Simulation summary

Compound	Space group	System	Theory	Remark	Result	measured
klockmannite CuSe	P63/mmc	-1.5% biaxial strain in the (0001) plane	PBE	-	volume per atom 20.1 Å3/atom	unstrained CuSe (P63/mmc): volume = 19.31 Å³/atom (diffraction)
GeSe	P63/mmc	-	LDA	doubtful: it includes the strain energy of another functional's geometry	energy relative to the rock-salt phase 80.65 meV per atom	-
MgZn	R-3m, No. 166	pressure: 5 GPa	r2SCAN+D3(BJ)	doubtful: it includes the strain energy of another functional's geometry	enthalpy per atom referenced to the CsCl-type polymorph 129.8 meV per atom	-
Sc<sub>2</sub>In<sub>3</sub>AlN<sub>6</sub>	Pm, No. 6	-2% uniaxial strain parallel to [100]	r2SCAN	-	directional harmonic mean hole mass ⟨1/m<sub>h</sub>*⟩⁻¹ 0.667 m0; ΔE vs. the undeformed cell 4.866 meV per atom; uniaxial normal stress (compression negative) -6.606 GPa	-
SnSi4C5	Imm2	-	MS2	-	effective mass of electrons 0.29 m0	-
SnTeSe	Cm, No. 8	-	revPBE	-	density of states N(E) averaged over approximately E<sub>F</sub> ± 0.4 eV 0.387 states/eV per atom	-
Ga2Se2Te	-	sheet	revPBE	doubtful	work function φ 4.79 eV	-
hydrogen	Cmmm, No. 65	sheared by +0.75% between the [010] and [100] axes	HSE06@PBE	-	calculated E<sub>g</sub> 9.81 eV	unstrained H2 (solid, P63/mmc): band gap = 15.0 eV (solid molecular hydrogen)
ScNbO4	P-4m2	at 9 GPa	PBEsol	without LO-TO splitting	maximum zone-center phonon frequency (no LO-TO splitting) 690 cm^-1	-
CdCl2-type nickel chloride	-	under biaxial strain of -3% in the (0001) plane, other dimensions fixed	vdW-DF-C09	-	directional harmonic mean hole mass ⟨1/m<sub>h</sub>*⟩⁻¹ 1.113 m0; maximum site-projected spin moment 1.406 μ_B; ΔE vs. the undeformed cell 15.62 meV per atom; mean in-plane normal stress in the tension-positive convention -4.751 GPa	unstrained NiCl2 (R-3m): ordered moment = 2.11 μB (for Ni)
Ca<sub>3</sub>CoCrO<sub>6</sub>	R-3c, No. 167	-	r2SCAN	-	net magnetic moment μ 0.09 μ_B/atom	-
GeC7	P-6m2	-	PBE+D3(BJ)	-	density 2.991 g/cm³; mean nearest-neighbour (NN) spacing 1.573 Å; lattice parameter a 2.724 Å; unit-cell edge length c 13.54 Å; mean distance d<sub>avg</sub> of the 3 nearest atoms from the Ge site 1.573 Å	-
WSeTe	-	sheet	PET-MAD-S 1.6 (machine-learned potential)	-	in-plane ⟨Y<sub>2D</sub>⟩ 80.31 N/m	-
InGa<sub>3</sub>Al<sub>2</sub>P<sub>2</sub>As<sub>4</sub>	P1, No. 1	-	PBEsol	-	lattice parameter a 6.927 Å; unit-cell parameter b 6.928 Å; unit-cell edge length c 6.934 Å; density 4.515 g/cm³; mean nearest-neighbour (NN) spacing 2.409 Å; shortest As–X distance (X in the first shell) 2.434 Å	-
Sb<sub>4</sub>P<sub>3</sub>Cl<sub>3</sub>	Cm, No. 8	-	PBE	-	density of states N(E) averaged over approximately E<sub>F</sub> ± 0.2 eV 0.422 states/eV per atom	-
PtSb<sub>4</sub>	Ccce, No. 68	-	LDA	-	density of states N(E) averaged over approximately E<sub>F</sub> ± 0.2 eV 0.569 states/eV per atom	-
LiV<sub>2</sub>O<sub>4</sub>	Fd-3m, No. 227	-	PBEsol	-	volume per atom 9.6 Å3/atom	volume = 10.00 Å³/atom (295 K, diffraction)
Nb<sub>3</sub>AlC<sub>2</sub>	P6<sub>3</sub>/mmc, No. 194	-	PBE	-	density of states N(E) averaged over approximately E<sub>F</sub> ± 0.4 eV 0.299 states/eV per atom	-
Zn<sub>4</sub>SSe<sub>2</sub>Te	Fmm2, No. 42	-	Stillinger-Weber (force field)	-	volume per atom 23.5 Å3/atom	-
GeSc2S2Te2	-	sheet, -1% biaxial strain in its plane	PBEsol	doubtful	work function φ 5.47 eV	-
CsCuO	Cmcm, No. 63	-	PBE	-	E<sub>form</sub> -0.98 eV per atom	-
Ru<sub>5</sub>GeSi<sub>2</sub>	P2/m, No. 10	-	RPBE	doubtful: the average over energy may be far from the value at the Fermi level itself, and can even change the other way	density of states N(E) averaged over approximately E<sub>F</sub> ± 0.4 eV 0.779 states/eV per atom	-
SnZn2CdO4	Pm	-	SevenNet-0 (machine-learned potential)	without LO-TO splitting	maximum zone-center phonon frequency (no LO-TO splitting) 514 cm^-1	-
In<sub>3</sub>Al<sub>3</sub>PAs<sub>5</sub>	P3m1, No. 156	-	PET-OMat-S (machine-learned potential)	-	elastic stiffness coefficient c<sub>44</sub> 27.27 GPa	-